Calculated properties

1. NiAgIn4 [P4/mmm]: r2SCAN+rVV10 density of states within about 0.2 eV of the Fermi level 0.342 states/eV per atom
2. Al4 Ti5 Zn1 [P4/mmm, #123]: PBEsol phonon-limited resistivity at 300 K 26.8 μΩ cm
3. Au1 P3 Si2 [Imm2, #44]: PBEsol formation energy -0.16 eV/atom
4. Al1 Bi1 Se3 [R3m, #160]: HSE06+D3 lattice constant a 3.858 Å, lattice constant c 28.96 Å, density 6.312 g/cm³, mean distance to the nearest neighbour 2.662 Å
5. Cd3 Te5 Zn2 [I-4m2, #119]: r2SCAN+rVV10 volume 31.9 Å³/atom
6. Ga1 Pd1 Sn1 [F-43m, #216]: TM computed band gap 0.00 eV
7. YPb2 [Cmcm], +1.5% biaxial strain in the (100) plane, other dimensions held: PET-MAD-S 1.6 (machine-learned potential) (remark: without LO-TO splitting) highest zone-center phonon frequency 137 cm-1
8. Ba1 Mn2 O8 Sr2 [R3m, #160]: LDA+U (remark: doubtful: it includes the strain energy of another functional's geometry) energy of mixing from Ba3Mn2O8 and Sr3Mn2O8 in the R-3m structure 20.23 meV/atom
9. zinc oxide (ZnO) [P6₃mc, #186], (11-20)-plane biaxial strain: -0.5%: HSE06 lowest optical phonon at the zone centre (negative if imaginary) 32.00 cm⁻¹
10. Al8 P5 Sb3 [Pm, #6]: r2SCAN lowest optical phonon at the zone centre (negative if imaginary) 48.92 cm⁻¹
11. B1 C1 Y10 [C2/m, #12]: SevenNet-l3i5 (machine-learned potential) formation energy -0.09 eV/atom
12. AuCdI3 [C2/m]: HSE06+D3(BJ) formation energy -0.65 eV/atom
13. K2BeGeCl6 [R3]: PET-OMat-S (machine-learned potential) elastic constant C44 3.86 GPa, Poisson's ratio (Hill average) 0.322, longitudinal speed of sound in a polycrystal 2.592 km/s, transverse speed of sound in a polycrystal 1.329 km/s, elastic Debye temperature 137.8 K
14. C4 Si2 Ta1 W1 [P3m1, #156]: rev-vdW-DF2 density of states within about 0.2 eV of the Fermi level 0.304 states/eV per atom
15. C1 N2 Si1 [Pmn2₁, #31], (001) biaxial strain, ε_∥ = +3%, ε_⊥ = 0: DD-r2SCANH computed band gap 3.30 eV
16. Ir1 Mo1 Ta1 Ti1 [F-43m, #216]: r2SCAN lattice constant a 6.306 Å, density 13.69 g/cm³, mean distance to the nearest neighbour 2.731 Å
17. Ca3 Zn1 [P-6m2, #187]: r2SCAN+D3(BJ) formation energy 0.01 eV/atom
18. CuNiGe3O8 [Cm], -2.25% biaxial strain in the (100) plane: HSE06 longest distance from O to its first shell of neighbours 2.101 Å, strain normal to the (100) plane 1.571 %
19. As1 Ca1 Mg1 N3 [P2₁, #4]: PBEsol volume 13.4 Å³/atom
20. H2 K1 Na1 Pd1 [I4mm, #107]: PBEsol (remark: doubtful: the gap is so narrow that the bands may be crossed or inverted) computed smallest direct gap 0.669 eV
21. Cl1 Cs1 H1 O1 Rb1 [P1, #1], (001)-plane biaxial strain: -0.75%: HSE06 lowest optical phonon at the zone centre (negative if imaginary) 34.19 cm⁻¹
22. Cd1 Mg2 Se2 Te1 [Cc, #9]: TM volume 28.9 Å³/atom
23. Cd1 Mg1 Se2 [P-4m2, #115]: TM computed band gap 1.76 eV
24. Bi1 Ca2 Cd2 P2 Sb1 Sr2 [Cm, #8], lattice fixed to that of Sr₂Ca₂Mg₂P₂BiSb: r2SCAN lowest optical phonon at the zone centre (negative if imaginary) 42.43 cm⁻¹
25. K2ThSnSe4 [P2/m]: r2SCAN mean distance from Se to its 6 nearest neighbours 3.165 Å
26. CdZn3S2Te2 [Pm]: PET-MAD-S 1.6 (machine-learned potential) formation energy -0.73 eV/atom
27. half-Heusler titanium cobalt antimonide, (001)-plane biaxial strain: +1.6%: PET-OMAD-S (machine-learned potential) mean lattice thermal conductivity at 300 K 16.65 W/(m K), lattice thermal conductivity across the c axis at 300 K 16.26 W/(m K), lattice thermal conductivity along the c axis at 300 K 17.43 W/(m K), mean lattice thermal conductivity at 300 K with a single isotope of each element 16.98 W/(m K); vs experiment: TiCoSb (half-Heusler, F-43m): thermal conductivity = 25 W/(m K) (323 K, undoped); unstrained TiCoSb (F-43m): thermal conductivity = 25 W/(m K) (300 K), thermal conductivity = 24 W/(m K) (polycrystal, 300 K, measured total)
28. Co2 Nb1 Si2 [I4/mmm, #139], (100)-plane biaxial strain: +1.6%: r2SCAN computed band gap 0.00 eV
29. M'-yttrium tantalate: SOGGA volume 12.0 Å³/atom; vs experiment: volume = 12.25 Å³/atom (diffraction)
30. Rh1 Ru7 [P-6m2, #187]: PBEsol resistivity from phonons at 300 K (in the basal plane) 7.346 μΩ cm, resistivity from phonons at 300 K (along c) 9.028 μΩ cm, electron-phonon coupling constant λ 0.418, electrons' mean free path at 300 K 7.670 nm
31. Cu4 In1 Sc1 [F-43m, #216]: PBEsol (remark: without LO-TO splitting) highest zone-center phonon frequency 315 cm-1
32. Ag1 Al1 Y1 [P-6m2, #187]: PBEsol formation energy -0.45 eV/atom